Calculations on a Ti₂Pd₂In(310) slab (P4/mbm) with r2SCAN meta-GGA yield a work function Φ of 4.21 eV. Calculations on ZnTi₂Te₄ (C2/m) with r2SCAN meta-GGA yield a bulk modulus B of 50 GPa. With r2SCAN meta-GGA, we obtain for a FeRhAl₂(111) slab (P4/nmm) a surface energy of 1.87 J/m^2. In the lab, La2MoO6 (I-42m) shows a band gap of 3.65 eV (powder, absorption edge from reflection spectrum). Calculations on La₂MoO₆ (P3̄c1) with HSE06 hybrid DFT yield a calculated band gap of 3.49 eV. Calculations on GaHfSbO₆ (P2₁2₁2) with r2SCAN+rVV10 yield a ΔHf of -2.51 eV/atom. Calculations on Si₂Sb₃ (P3̄m1) with r2SCAN+rVV10 yield a net spin moment of 0.00 Bohr magnetons per atom. With r2SCAN meta-GGA, we obtain for Fe₄CoB₃ (I4/mcm) a shear modulus of 136 GPa and an elastic modulus (E) of 339 GPa. With r2SCAN meta-GGA, we obtain for MgNb₂N₄ (P3) an average volume per atom of 13.8 Å^3/atom. With r2SCAN+rVV10, we obtain for Mn2Pd (Cmcm) a maximum local magnetic moment of 3.94 Bohr magnetons, a μ_0M_s of 0.00 T, a modulus of the electron spin polarization P(EF) of 0.00 % and a ferromagnetic stabilization energy relative to the lowest competing magnetic order of -246.9 meV per magnetic atom. With r2SCAN meta-GGA, we obtain for Ba₈Nb₇O₂₄ (P3m1) an average volume per atom of 14.5 Å^3/atom. Calculations on Pt₂TiGe (Pmm2) with r2SCAN meta-GGA (remark: the magnetic order is undecided) yield a maximum local magnetic moment of 0.06 Bohr magnetons, a μ_0M_s of 0.01 T, a modulus of the electron spin polarization P(EF) of 1 % and a ferromagnetic stabilization energy relative to the lowest competing magnetic order of 1 meV per magnetic atom. With diffusion Monte Carlo on cohesion (with LDA's fixed nodes, against r2SCAN), we obtain for Sr₂Al₂SiO₇ (P2₁) a DMC correction to E_coh of 0.06 eV/atom.